First-principles data

r2SCAN gives a Nb2PdSi2(1 0 0) slab (P4/mbm) (film thickness 12.8 Å) a calculated band-gap energy of 0.0 eV. Measurements on Cd0.25Zn0.75O (alloy, P63mc) find a band gap of 2.46 eV (film, near-band-edge luminescence). DD-r²SCANH gives ordered Cd0.25Zn0.75O (R-3m) a calculated largest spacing between adjacent energy levels near the Fermi level of 2.605 eV and a calculated E_gap (HOMO-LUMO) of 2.605 eV. r2SCAN gives the (110) surface of InNiBi (F-43m) (9.0 Å film) a mean density of states in a window of roughly ±0.2 eV centred on EF of 0.368 states/eV per atom. PBEsol gives sulfur at the arsenic position (next to 3 Al and 1 In) in In4Al3As7 (Imm2) (site fraction 1/14) a substitution energy E_sub of 0.0 eV. r²SCAN+SOC gives Pt5Ag3 (Cmmm) a mean density of states in a window of roughly ±0.4 eV centred on EF of 0.811 states/eV per atom. LDA predicts that an ordered Sc0.4In0.6N(11-20) slab (R3m) (film thickness 3.5 Å) has an E_vac − E_VBM of 4.8 eV. TM predicts that Sr3SbO6 (R-3) has a mean density of states in a window of roughly ±0.4 eV centred on EF of 0.844 states/eV per atom. PET-OMAD-S (machine-learned potential) gives ruthenium at the vanadium position in V2GaC (P63/mmc) (site fraction 1/16) a substitution energy E_sub of 1.4 eV.